DFT results

The (112) surface of LiAgHgSnS4 (I-4) was studied in DFT-r2SCAN, where its surface formation energy equals 0.45 J m⁻². the sodium vanadium carbide Na$_{2}$V$_{6}$C$_{11}$ (Fmmm) was studied in DFT-r2SCAN, where its bulk modulus equals 119 GPa. Within r2SCAN+rVV10, the rhodium titanium telluride RhTi$_{3}$Te$_{5}$ (P6$_{3}$mc) is found to have an atomic volume of 23.6 Å³ per atom. Within r2SCAN+rVV10, the nickel telluride NiTe$_{3}$ (P2/m) is found to have an atomic volume of 24.6 Å³ per atom. Within r2SCAN+U, CaMnGeO4 (Pnma) is found to have a magnetization M of 0.00 μ_B/atom. Within DFT-HSE06, LiSb$_{3}$O$_{8}$ (P2$_{1}$/c) is found to have an atomic volume of 11.3 Å³ per atom. Measurements on it find a volume of 11.20 Å³/atom (diffraction). Within r2SCAN+rVV10, the (001) surface of Ac2PtN3 (Immm) is found to have an E$_{vac}$ − E$_{F}$ of 4.40 eV. Within r2SCANh, Cu11MnSiO4(PO4)3 (P1) is found to have a magnetization M of 0.00 μ_B/atom. Within DFT-r2SCAN, intermetallic Co$_{3}$Ir (P$\bar{1}$) is found to have a magnetization M of 1.48 μ_B/atom. Ti$_{7}$AcRb$_{32}$O$_{31}$F (P1) was studied in r2SCANh, where its E$_{hull}$ (compound itself excluded from the hull) equals 20 meV per atom. Within DFT-r2SCAN, Y3TaPd12 (P4/mmm) is found to have a formation energy of -0.79 eV/atom. Within DD-r2SCANH with spin-orbit coupling, sulvanite Cu3VS4 (P-43m) is found to have a calculated bandgap of 2.14 eV. When Cu3VS4 (P-43m) is measured, the band gap is 1.55 eV (powder, optical spectroscopy). Within DFT-r2SCAN, the zinc nickel indium telluride Zn$_{21}$NiIn$_{2}$Te$_{24}$ (Pm) is found to have a bulk modulus of 49 GPa. Within DFT-r2SCAN, the copper scandium sulfide CuSc$_{5}$S$_{8}$ (F$\bar{4}$3m) is found to have a modulus of rigidity (G) of 28 GPa and a Young's modulus E of 75 GPa. Within DFT-r2SCAN, the lithium tungsten oxide Li$_{4}$WO$_{5}$ (I4) is found to have an atomic volume of 8.8 Å³ per atom. intermetallic Au$_{2}$TlSn$_{2}$ (I4/mmm) was studied in r2SCAN+rVV10, where its atomic volume equals 25.5 Å³ per atom. Within DFT-r2SCAN, a (102)-oriented surface of lanthanum titanium nitride LaTiN$_{2}$ (Pmmn) is found to have a surface formation energy of 1.37 J m⁻². Within r2SCAN+rVV10, the magnesium hafnium titanium nitride Mg$_{4}$HfTi$_{3}$N$_{8}$ (P2/m) is found to have a magnetization M of 0.00 μ_B/atom. Within r2SCAN+rVV10, the cadmium tin arsenide CdSnAs$_{2}$ (P$\bar{4}$m2) is found to have a bulk modulus of 58 GPa. Cd$_{5}$Te$_{4}$Se (P3m1) was studied in r2SCAN+rVV10, where its magnetization M equals 0.00 μ_B/atom. Within DFT-r2SCAN, the bismuth magnesium oxide Bi$_{2}$Mg$_{4}$O$_{9}$ (P$\bar{3}$c1) is found to have a formation energy of -1.99 eV/atom. YSbI6 (R3) was studied in r2SCAN+rVV10, where its bulk modulus equals 12 GPa. LiBaSrOsO6 (F-43m) was studied in DFT-HSE06, where its calculated bandgap equals 0.24 eV. Within DD-RSH-CAM with spin-orbit coupling, Sr3AgAsTe2 (P63/mmc) is found to have a calculated excess of the smallest direct bandgap over the fundamental bandgap at the DD-RSH-CAM level of 0.00 eV. Within r2SCAN+rVV10, the (111) surface of Os3Ge3As4 (Im-3m) is found to have an ionization energy of 4.79 eV. CsIr2As2 (I4/mmm) was studied in DFT-r2SCAN, where its atomic volume equals 24.1 Å³ per atom. the nickel platinum nitride Ni$_{3}$PtN (Pm$\bar{3}$m) was studied in DFT-r2SCAN (remark: the magnetic order is undecided), where its maximum on-site magnetic moment equals 0.43 μ_B, its magnetic polarization J equals 0.34 T, its magnitude of the spin polarization at the Fermi level equals 50 % and its lowest energy among non-FM spin configurations, referenced to FM equals 1 meV per magnetic atom. intermetallic NiPd$_{4}$Cu (P$\bar{3}$m1) was studied in DFT-r2SCAN (remark: the magnetic order is undecided), where its magnetization M equals 0.00 μ_B/atom. Within DFT-r2SCAN, C-type Pr$_{2}$O$_{3}$ is found to have a modulus of rigidity (G) of 50 GPa and a Young's modulus E of 132 GPa. Within r2SCAN+rVV10, Sn (P6$_{2}$22) is found to have a formation energy of 0.27 eV/atom. Experimentally, Sn (gray, Fd-3m) has a formation enthalpy of -2.1 kJ/mol (298 K, relative to white Sn). A (100)-oriented surface of barium hafnium zirconium nitride Ba$_{2}$HfZrN$_{4}$ (I$\bar{4}$) was studied in DFT-r2SCAN (remark: on (100), C next to Ba, H to Ba and N), where its energy barrier for CH$_{4}$ dissociation from the molecularly adsorbed state (r²SCAN) equals 0.47 eV, its r2SCAN activation energy for CH$_{4}$ dissociation from the gas phase equals 0.08 eV and its transition-state (TS) energy for CH$_{4}$ splitting at the r2SCAN level equals 0.08 eV. Within DFT-r2SCAN, Mg4Al15Si13N35 (P3m1) is found to have an atomic volume of 10.8 Å³ per atom.